First-principles data

Ba3Sc2Cu2O5S2 [I4/mmm], +1% biaxial strain in the (110) plane by LAK -> theoretical direct band gap 2.166 eV [experiment: unstrained Ba3Sc2Cu2O5S2 (I4/mmm): band gap = 3.24 eV (powder, diffuse reflectance)]
CuAlSSe [I2_12_12_1], +1% biaxial strain in the (010) plane by PBEsol+U -> theoretical direct band gap 1.970 eV
C24H18N6 [P-1], -1.2% biaxial strain in the (010) plane by Hartree-Fock -> theoretical direct band gap 5.461 eV
beta-Ga2Se3 [Cc], +2% uniaxial strain along [001], other dimensions held by DFT-PBEsol -> theoretical direct band gap 1.030 eV [experiment: unstrained Ga2Se3 (β, Cc): band gap = 1.98 eV (300 K, electrical)]
Ag3LaGa2O6 [C2/m], +2% uniaxial strain along [100], other dimensions held by DFT-HSE06 -> theoretical direct band gap 2.199 eV, direction-averaged hole mass mh (harmonic mean) 1.252 m_0, strain-induced change in total energy 3.146 meV/atom, uniaxial stress (tension positive) 3.510 GPa
MgScNO [Pbcm], at 1.5 GPa by DFT-HSE06 -> theoretical direct band gap 2.763 eV
In2AlPAs2 [Pm], +2% uniaxial strain along [001] by DFT (LDA) (remark: doubtful: the gap is so narrow that the bands may be crossed or inverted) -> theoretical direct band gap 0.084 eV
Ag4In4Se5S3 [P1], -1% biaxial strain in the (001) plane by sX-LDA -> theoretical direct band gap 1.175 eV
Ag2GeS3 [Cmc2_1] by SCAN0 -> theoretical direct band gap 2.702 eV [experiment: smallest direct gap = 2.13 eV (powder, UV-vis diffuse reflectance)]
InGa3Tl4Se8 [P3m1], +0.5% biaxial strain in the (0001) plane by HSE06+D3(BJ) -> theoretical direct band gap 0.397 eV
C14H14N4O4 [P-1], +3% biaxial strain in the (100) plane by r2SCAN+D3(BJ) -> theoretical direct band gap 1.994 eV
C7H8Se [P21] by HSE06+D3(BJ) -> theoretical direct band gap 4.204 eV, direction-averaged hole mass mh (harmonic mean) 3.165 m_0
BiInTe3 [R3m] by r2SCAN+D4 -> theoretical direct band gap 1.123 eV
SrTiV2O8 [P-3], on the lattice of SrGeV2O8 by DFT-PBEsol -> theoretical direct band gap 2.599 eV
W3MoO12 [I4mm], +1.2% uniaxial strain along [100] by DFT-r2SCAN -> theoretical direct band gap 0.676 eV
HfSe3 [P2_1/m], -1% biaxial strain in the (001) plane by HSE06+D3(BJ) -> theoretical direct band gap 1.224 eV